## Al$_2$AuCuO$_4$ (P$\bar{6}$m2, #187), 1/1 superlattice
r2SCAN meta-GGA results
theoretical density: 7.462 g/cm³
average nearest-neighbor distance: 1.919 Å
lattice parameter along the a axis: 2.874 Å
cell parameter along the c axis: 11.78 Å
Cu–neighbour distance averaged over the 2 closest atoms: 1.864 Å
Au–neighbour distance averaged over the 2 closest atoms: 2.121 Å

## CSi$_7$ (Pmm2, #25), [010] axis strained uniaxially by -1.2%
DFT (PBEsol) results
strain energy E$_s$: 1.474 meV/atom
tension-positive uniaxial stress: -2.291 GPa

## Al$_5$Mn (P$\bar{6}$2m, #189), under biaxial strain of +0.5% in the (0001) plane
DFT-LDA results
remark: without LO-TO splitting
ω$_{max}$(Γ): 425 cm-1

## Zn3S2Se (R3m), +3% biaxial strain in the (0001) plane
DSH results
calculated minimum direct energy gap: 3.202 eV

## Al$_2$Rh (Pmmm, #47), constrained to the Al$_2$Cu lattice
r2SCAN+D3(BJ)-ATM+SOC results
density of states N(E) averaged over approximately E$_F$ ± 0.2 eV: 0.295 states/eV per atom

## Ca2CuGa (Fm-3m)
vdW-DF3-opt1 results
remark: without LO-TO splitting
ω$_{max}$(Γ): 205 cm-1

## MgZnO2 (P-4m2)
r2SCAN0 results
calculated electronic band gap: 4.49 eV
measured: MgZnO2 (alloy, P63mc): band gap 4.5 eV (film)

## WMo3Se8 (P-6m2)
HSE06+D3(BJ) results
calculated minimum direct energy gap: 1.901 eV

## Nb8Mn (I4/mmm)
DFT (PBEsol) results
remark: without LO-TO splitting
ω$_{max}$(Γ): 229 cm-1

## F$_3$KLi$_2$ (I4/mmm, #139)
RPA@r2SCAN results
enthalpy of formation: -3.07 eV atom⁻¹

## BaCa2Br6 (P-31m)
HSE06 hybrid DFT results
enthalpy of formation: -2.34 eV atom⁻¹

## H$_2$HfTe (R$\bar{3}$m, #166)
r2SCAN+rVV10 results
lattice parameter along the a axis: 3.578 Å
cell parameter along the c axis: 31.61 Å
theoretical density: 8.760 g/cm³
average nearest-neighbor distance: 2.260 Å